Computed values

Formula; Symmetry; System; lab value; Theory; Remark; Result
Cs3SnPb2I9; P-3m1; -; -; SCAN; doubtful: it includes the strain energy of another functional's geometry; energy relative to the composition-weighted average of CsSnI3 and CsPbI3 in their Pm-3m forms 0.989 meV per atom
LiNH2O3; P2_1/c, monoclinic; -; "a = 3.339, b = 14.298, c = 6.396 Å (295 K, diffraction, on the paper's own axes); LiNH2O3 (phase not stated): density 1.615 g/cm³ (273 K)"; rev-vdW-DF2; -; "lattice constant a 3.289 Å; b 14.17 Å; length of lattice vector c 6.437 Å; density ρ 1.660 g/cm^3; average distance from each atom to its closest neighbor 1.257 Å; β angle of the conventional unit cell 108.8 °"
4H-silicon carbide; P6_3mc, hexagonal; (10-10) slab, H-capped slab of thickness 5.3 Å; -; HSE03; -; electron affinity (EA) 1.6 eV
zinc monoarsenide (ZnAs); Pbca, orthorhombic; (001) slab, 3.8 Å thick film; -; PBE; -; "average distance from each atom to its closest neighbor 2.387 Å; film thickness (nucleus to nucleus) 1.973 Å; shortest interatomic distance d_min 2.387 Å"
Zn3Mg3TeSe5; P31m, trigonal; -; -; PBEsol; -; εs 9
TlBS3; P21/c; (010) surface, 5.9 Å film; -; r2SCAN+rVV10; -; ionization energy 4.9 eV
CdZnSSe; Pmm2; P substituting for S, 1 in 8; -; PBEsol; doubtful; substitution energy E_sub 2.2 eV
SnSi3; Fmm2, orthorhombic; (010) slab, H-capped slab of thickness 19.2 Å; -; PET-MAD-S 1.6 (machine-learned potential); -; γ (relative to bulk and molecular H2) 0.390 J m-2
NiIrGe2; Pmn2_1, orthorhombic; -; -; PBE; -; "lattice constant a 3.626 Å; b 5.384 Å; length of lattice vector c 6.136 Å; density ρ 10.98 g/cm^3; average distance from each atom to its closest neighbor 2.428 Å; shortest interatomic distance d_min 2.427 Å"
hexagonal Gd2O3; P-3m1; -; Gd2O3 (Ia-3): band gap 5.4 eV (at an unstated temperature); PBEsol; -; calculated bandgap 3.0 eV
zinc blende hafnium carbide; F-43m, cubic; (110) slab, 10.7 Å thick film; -; LDA; -; ionization energy 3.5 eV
MoWO4; -; point defect Ru_Mo in a sheet, 1 out of 6; -; PBE; doubtful: it includes the strain energy of another functional's geometry; substitution energy E_sub 4.5 eV
Ga4Se3S; Imm2, orthorhombic; neutral point defect V_Ga (site 1 of 4), periodic cell with 32 atoms; -; PBE+D3(BJ); doubtful: the moment doesn't fit the electron count, so bands are partly filled on this k-mesh; "M_tot per cell 0.611 Bohr magnetons; largest atomic spin magnetic moment 0.095 Bohr magnetons"
strontium fluoride (SrF2); -; (111)-cut slab, ~10 Å thick, outermost F replaced by Cl; -; r2SCAN; -; electron affinity (EA) 3.0 eV
ZnSiH6; Imma; neutral Zn vacancy, 32-atom cell; -; WC; -; "calculated widest DOS gap near the Fermi level EF 1.272 eV; calculated HOMO-LUMO gap 0.000 eV"
anatase (titanium dioxide); -; (110) slab, 5.3 Å thick film; TiO2 (anatase, I41/amd): ionisation energy 7.3 eV (valence band maximum relative to vacuum); PBE+U; -; ionization energy 7.2 eV
CoB4; Pnnm; (010) surface, 8.0 Å film; -; PBEsol; -; work function 5.5 eV
Sb2SeSTe; P2/m, monoclinic; -; -; LDA; -; "calculated widest DOS gap near the Fermi level EF 0.338 eV; calculated HOMO-LUMO gap 0.338 eV"
aluminum (Al); Fm-3m, cubic; point defect Cd_Al, 3.7% Cd-doped; -; LDA; doubtful: the k-mesh, or the interpolation on it, may be too coarse; electronic density of states near the Fermi level (within about 0.4 eV) 0.396 states/eV per atom
Ge3Si3C2; P3m1, trigonal; point defect Al_Si (site 2 of 3), 1 out of 12; -; LDA; -; electronic density of states near the Fermi level (within about 0.4 eV) 0.212 states/eV per atom
Al2Ga4As5N; Pm, monoclinic; point defect Hg_Ga (site 2 of 4), 1 out of 8; -; r2SCAN; -; substitution energy E_sub 1.9 eV
CdI2-type tin diselenide; -; 2D sheet, 5 monolayers; -; PET-MAD-S 1.6+D3(BJ) (machine-learned potential); -; cleaving energy 0.3 J m-2
As4P3Br3; Cm, monoclinic; 2D sheet, 2 monolayers; -; HSE06@PBE; -; calculated Eg^dir 1.216 eV
WNbS3Se; Cm, monoclinic; 2D sheet, 2 monolayers; -; PBE+D3(BJ); -; cleaving energy 0.6 J m-2
TaNbS4; P-3m1; -; -; LDA; -; electronic density of states near the Fermi level (within about 0.4 eV) 0.473 states/eV per atom
As4P; Cm, monoclinic; point defect Sb_As (site 3 of 8), 1 out of 24; -; PBEsol+D3(BJ); doubtful: it includes the strain energy of another functional's geometry; substitution energy E_sub 0.2 eV
CsAs4F13; I-4, tetragonal; neutral point defect V_F (site 2 of 4), periodic cell with 36 atoms; -; HSE06@PBE; doubtful; calculated widest DOS gap near the Fermi level EF 2.700 eV
AlCu; P4/mmm; -; -; WC; -; "electronic density of states near the Fermi level (within about 0.4 eV) 0.317 states/eV per atom; direction-averaged ωp 8.435 eV; ħω_p,ab 7.822 eV; ħω_p,c 9.544 eV; direction-averaged ρλ 7.649 10⁻¹⁶ Ω m²; basal-plane ρλ 8.817 10⁻¹⁶ Ω m²"
Zr2GeSiO8; I-4; neutral O vacancy (next to 1 Ge), 24-atom cell, from the pure elements; -; SCAN; doubtful: it includes the strain energy of another functional's geometry; formation enthalpy 4.3 eV
HgAg2Sr; Cmcm, orthorhombic; -; -; PET-OMAD-S (machine-learned potential); without LO-TO splitting; top zone-centre optical mode 144 cm-1
Mo2WSi6; C222, orthorhombic; -; -; PBE; -; mean atomic volume 14 Å³ per atom
ThCr2Si2-type Pd2BaAs2; -; point defect K_Ba, 1 out of 5; -; r2SCAN; -; substitution energy E_sub 1.8 eV